Simulation summary

WTiO4 in Cmmm, +2% biaxial strain in the (010) plane | PBEsol | lattice constant a: 6.763 Å | lattice constant b: 6.800 Å | lattice constant c: 2.897 Å | density: 7.370 g/cm³ | mean distance to the nearest neighbour: 1.991 Å | shortest distance from O to its first shell of neighbours: 1.991 Å
ZnO, (0001) biaxial strain, ε = -3% | BLYP | energy relative to the unstrained cell: 17.05 meV/atom | mean in-plane stress, positive in tension: -6.849 GPa
MnMoGe2 in P21 | PBE | magnetic moment: 0.63 μB/atom
Zn₃S₂Se in P3m1, #156, (11-20) biaxial strain, ε = -1.2% | HSE06@PBE | computed band gap: 2.48 eV
TaIrS4 in P2/m | rev-vdW-DF2 (remark: doubtful: it includes the strain energy of another functional's geometry) | formation energy: -0.83 eV/atom
rock-salt MgS in Fm-3m, +3% biaxial strain in the (001) plane, other dimensions held | PBE | mean distance to the nearest neighbour: 2.612 Å | shortest distance from S to its first shell of neighbours: 2.612 Å | longest distance from S to its first shell of neighbours: 2.690 Å
LiYZn₆P₅ in I4mm, #107 | PBE | density: 4.370 g/cm³ | mean distance to the nearest neighbour: 2.533 Å | lattice constant a: 3.874 Å | lattice constant c: 32.56 Å | mean distance from the Li site to its 20 nearest neighbours: 3.672 Å
B2 NiAl in Pm-3m, +3.6% uniaxial strain along [001], other dimensions held | EAM (force field) | energy relative to the unstrained cell: 7.868 meV/atom | uniaxial stress, positive in tension: 5.957 GPa
alpha-MgH₂ in P4₂/mnm, #136 | r2SCAN | volume: 10.0 Å³/atom [measured: volume = 10.27 Å³/atom (diffraction)]
SnSSe in P3m1, #156 | PBE+D3(BJ) | density of states within about 0.4 eV of the Fermi level: 0.396 states/eV per atom
Ni₄Bi₃Sb in P-6m2, #187, under uniaxial strain of +1.5% in the [1-100] direction | PET-MAD-S 1.6 (machine-learned potential) | energy relative to the unstrained cell: 1.470 meV/atom | uniaxial stress, positive in tension: 1.689 GPa
IrCoAl₂ in P4/mmm, #123 | PBE | resistivity times mean free path, ρλ (mean over directions): 19.23 10⁻¹⁶ Ω m² | resistivity times mean free path, ρλ (in the basal plane): 17.11 10⁻¹⁶ Ω m² | resistivity times mean free path, ρλ (along c): 25.56 10⁻¹⁶ Ω m²